{"formula": "HfSnO4", "sg": "Cm", "xc": "PW91", "calculated E_gap [eV]": 2.68}
{"formula": "germanium selenide", "sg": "Cmcm", "measured": "GeSe (orthorhombic): band gap = 1.2 eV (approximate value)", "xc": "DFT-LDA", "calculated E_gap [eV]": 0.34}
{"formula": "Li2InV", "sg": "P6_3/mmc", "case": "at 2 GPa", "xc": "DFT (PBE)", "calculated E_gap [eV]": 0.00}
{"formula": "CoNi6Cu", "sg": "P4/mmm", "case": "+0.8% uniaxial strain along [001]", "xc": "optB88-vdW", "calculated E_gap [eV]": 0.00}
{"formula": "Re3P2S3", "sg": "P-62m", "xc": "DFT (PBE)", "calculated E_gap [eV]": 0.00}
{"formula": "ordered Ga0.5Al0.5As", "sg": "P3m1", "case": "-2.4% biaxial strain in the (0001) plane, other dimensions held", "xc": "GW (G0W0@PBE)", "calculated E_gap [eV]": 1.61}
{"formula": "SnSi6C7", "sg": "R3m", "case": "-0.75% uniaxial strain along [0001]", "xc": "GFN1-xTB (tight binding)", "calculated E_gap [eV]": 2.04}
{"formula": "ordered BaZr0.5Ti0.5O3", "sg": "P4/mmm", "case": "+2% biaxial strain in the (100) plane", "measured": "unstrained BaZr0.5Ti0.5O3 (alloy, Pm-3m): band gap = 3.3 eV (diffuse reflectance)", "xc": "DFT-LDA", "calculated E_gap [eV]": 1.94}
{"formula": "MgHfH3", "sg": "Cmcm", "xc": "AM05", "calculated E_gap [eV]": 0.00}
{"formula": "InGaAlSb3", "sg": "P3m1", "case": "+6.75% shear strain between [1-100] and [0001]", "xc": "r2SCAN meta-GGA", "calculated E_gap [eV]": 0.00}
{"formula": "GaAl2P3", "sg": "P3m1", "xc": "PBE0@PBE", "calculated E_gap [eV]": 2.85}
{"formula": "In3Ga3PAs5", "sg": "Pmm2", "case": "+0.75% uniaxial strain along [001]", "xc": "PBEsol0", "calculated E_gap [eV]": 1.48}
{"formula": "ordered TiSe0.5S0.5", "sg": "Pmm2", "case": "+1.2% biaxial strain in the (010) plane", "xc": "r2SCAN meta-GGA", "calculated E_gap [eV]": 0.00}
{"formula": "InAsS4", "case": "sheet, +2% biaxial strain in its plane", "xc": "DFT (PBEsol)", "calculated E_gap [eV]": 0.00}
{"formula": "Pb2ZrSnO6", "sg": "Fm-3m", "xc": "DFT-LDA", "calculated E_gap [eV]": 2.46}
{"formula": "ordered In0.5Ga0.5S0.75Se0.25", "sg": "P3m1", "case": "+1.5% biaxial strain in the (0001) plane", "xc": "HSE06@PBE", "calculated E_gap [eV]": 1.29}
{"formula": "ordered W0.5Mo0.5S0.25Se1.75", "sg": "P3m1", "case": "-1% biaxial strain in the (0001) plane", "xc": "PBE0@PBE", "calculated E_gap [eV]": 1.77}
{"formula": "Ge2Sc2Te5", "sg": "P-3m1", "xc": "DFT (PBE)", "calculated E_gap [eV]": 0.44}
{"formula": "TlGaSeTe", "sg": "P3m1", "case": "-1.2% biaxial strain in the (0001) plane", "xc": "PBE+D3(BJ)", "calculated E_gap [eV]": 0.00}
{"formula": "NaPb2S6I", "sg": "Fm-3m", "xc": "r2SCAN meta-GGA", "calculated E_gap [eV]": 0.00}
{"formula": "Ga2AlSb3", "sg": "P3m1", "case": "-1% biaxial strain in the (10-10) plane", "xc": "r2SCAN meta-GGA", "calculated E_gap [eV]": 0.46}
{"formula": "alpha-aluminum phosphate", "case": "on the lattice of GaPO4", "measured": "unstrained AlPO4 (phase not stated): optical gap = 8.1 eV", "xc": "DFT-LDA", "calculated E_gap [eV]": 5.62}
{"formula": "4H-silicon carbide", "measured": "band gap = 3.27 eV (4H)", "xc": "HSE06 hybrid DFT", "calculated E_gap [eV]": 3.17}
{"formula": "AlIn2N3", "sg": "P-3m1", "xc": "HSE06 hybrid DFT", "calculated E_gap [eV]": 2.01}
{"formula": "fluorite calcium fluoride", "measured": "band gap = 11.6 eV", "xc": "HSE06 hybrid DFT", "calculated E_gap [eV]": 9.23}
{"formula": "cubic perovskite CaHfO3", "sg": "Pm-3m", "case": "at 8 GPa", "xc": "r2SCAN meta-GGA", "calculated E_gap [eV]": 4.35}
{"formula": "ordered In0.5Al0.5P", "sg": "P3m1", "case": "-1% biaxial strain in the (11-20) plane", "measured": "In0.5Al0.5P (alloy, F-43m): smallest direct gap = 2.69 eV (film, 5 K)", "xc": "PBE0@PBE", "calculated E_gap [eV]": 2.72}
{"formula": "ordered Ba0.5Sr0.5PbO3", "sg": "Imm2", "xc": "r2SCAN meta-GGA", "calculated E_gap [eV]": 0.48}
{"formula": "BaPbO2S", "sg": "P4/mmm", "xc": "r2SCAN meta-GGA", "calculated E_gap [eV]": 0.00}
{"formula": "ordered CoNi3Si1.5Ge0.5", "sg": "P3m1", "xc": "rSCAN", "calculated E_gap [eV]": 0.00}
{"formula": "orthorhombic Ag2SO4", "sg": "Fddd", "measured": "band gap = 3.86 eV (orthorhombic, powder, 300 K, UV-vis-NIR diffuse reflectance)", "xc": "HSE06@PBE", "calculated E_gap [eV]": 2.94}
{"formula": "K2PbWF12", "sg": "Cmmm", "xc": "PBE0@PBE", "calculated E_gap [eV]": 5.44}